Calculations on W2DyCsO8 in C2/c, monoclinic with HSE06 (remark: 4f levels left out) yield a calculated lowest direct bandgap of 4.91 eV and a calculated fundamental gap including spin–orbit effects of 4.86 eV.
Calculations on LaRbS4 in P4/nbm, tetragonal with r²SCAN+rVV10 yield a calculated lowest direct bandgap of 2.04 eV.
Calculations on RbLaW2O8 in C2/m with HSE06 yield a calculated lowest direct bandgap of 5.22 eV.
With HSE06, we obtain for MgMnO3 in R-3 a calculated lowest direct bandgap of 4.24 eV.
Calculations on BaZrO3 (BZO) in I4/mcm, tetragonal with HSE06 yield a calculated lowest direct bandgap of 4.74 eV. When BaZrO3 (cubic perovskite, Pm-3m) is measured, the smallest direct gap is 5.3 eV (Γ-Γ).
With HSE06, we obtain for HfK2Se3 in C2/m, monoclinic a calculated lowest direct bandgap of 3.02 eV and a calculated fundamental gap including spin–orbit effects of 2.69 eV.
With HSE06, we obtain for GaZnAgS3 in I-42d, tetragonal a calculated lowest direct bandgap of 2.33 eV, a calculated fundamental gap including spin–orbit effects of 2.33 eV, a ρ of 4.45 g/cc and an E_hull (compound itself excluded from the hull) of 16 meV/atom.
With HSE06+D3, we obtain for GaCd2AgSe4 in Cm, monoclinic a calculated lowest direct bandgap of 0.71 eV, a calculated fundamental gap including spin–orbit effects of 0.68 eV, a ρ of 5.77 g/cc and an E_hull (compound itself excluded from the hull) of 53 meV/atom. When GaCd2AgSe4 (orthorhombic wurtzite superstructure) is measured, the density is 5.763 g/cm³ (calculated from lattice parameters). When GaCd2AgSe4 (phase not stated) is measured, the band gap is 1.74 eV (77 K, approximate value). When GaCd2AgSe4 (Pmn21) is measured, the band gap is 1.7 eV (293 K, optical absorption edge).
With HSE06, we obtain for CdZnSn2Sb4 in I-4 a calculated lowest direct bandgap of 0.36 eV.
Calculations on K2C2 (dipotassium acetylide) in I41/acd, tetragonal with HSE06 yield a calculated lowest direct bandgap of 4.55 eV.
With HSE06, we obtain for Ga2SiTe in I-42d, tetragonal a calculated lowest direct bandgap of 1.56 eV and a calculated fundamental gap including spin–orbit effects of 1.29 eV.
With HSE06, we obtain for Zn2In2O5 in R3m a calculated lowest direct bandgap of 2.47 eV, a ρ of 6.29 g/cc and an E_hull (compound itself excluded from the hull) of 86 meV/atom.
Calculations on NbCaO4 in Imma, orthorhombic with HSE06 yield a calculated lowest direct bandgap of 3.04 eV, a ρ of 4.38 g/cc and an E_hull (compound itself excluded from the hull) of 143 meV/atom.
With HSE06, we obtain for lanthanum hafnium oxide pyrochlore a calculated lowest direct bandgap of 5.96 eV, a calculated fundamental gap including spin–orbit effects of 5.87 eV, a ρ of 7.95 g/cc and an E_hull (compound itself excluded from the hull) of -66 meV/atom. In experiments on La2Hf2O7 (Fd-3m), the density is 7.84 g/cm³ (pyrochlore). In experiments on La2Hf2O7 (Fd-3m), the band gap is 5.6 eV (film, photoconductivity).
With r²SCAN, we obtain for Mg2GeO4 (magnesium orthogermanate) in Imma, orthorhombic a calculated lowest direct bandgap of 3.81 eV. Measurements on Mg2GeO4 (spinel, Fd-3m) find an optical gap of 5.1 eV (film, spectroscopic ellipsometry).
With HSE06, we obtain for NdRbS2 in R-3m, rhombohedral (remark: 4f levels left out) a calculated lowest direct bandgap of 3.62 eV.
Calculations on AlInCu2SeS3 in P1, triclinic with HSE06 yield a calculated lowest direct bandgap of 1.88 eV.
Calculations on Na3YBr6 in P21/c with HSE06 yield a calculated lowest direct bandgap of 5.54 eV.
Calculations on Ga3Sr3SbSi2O14 in P321, trigonal with HSE06 yield a calculated lowest direct bandgap of 5.62 eV.
With HSE06, we obtain for Sr2PbO4 (strontium orthoplumbate) in Pbam, orthorhombic a calculated lowest direct bandgap of 2.89 eV and a calculated fundamental gap including spin–orbit effects of 2.67 eV. In the lab, it shows a band gap of 1.75 eV (orthorhombic Pbam, powder, 300 K, UV-Vis diffuse reflectance).
With HSEsol, we obtain for Hf3SnO8 in P2 a calculated lowest direct bandgap of 5.71 eV, a ρ of 9.10 g/cc and an E_hull (compound itself excluded from the hull) of 44 meV/atom.
Calculations on Y3SbO6 in R-3, rhombohedral with HSEsol yield a calculated lowest direct bandgap of 3.03 eV, a calculated fundamental gap including spin–orbit effects of 2.93 eV, a ρ of 5.45 g/cc and an E_hull (compound itself excluded from the hull) of 201 meV/atom.
Calculations on La2NBr2F in Ibam, orthorhombic with HSE06 yield a calculated lowest direct bandgap of 3.87 eV, a calculated fundamental gap including spin–orbit effects of 3.84 eV, a ρ of 5.82 g/cc and an E_hull (compound itself excluded from the hull) of -42 meV/atom.
With HSE06, we obtain for Cs3Sb2Br9 (caesium antimony bromide) in P-3m1, trigonal a calculated lowest direct bandgap of 2.38 eV. Experimentally, Cs3Sb2Br9 (P-3m1) has an optical gap of 2.3 eV (trigonal).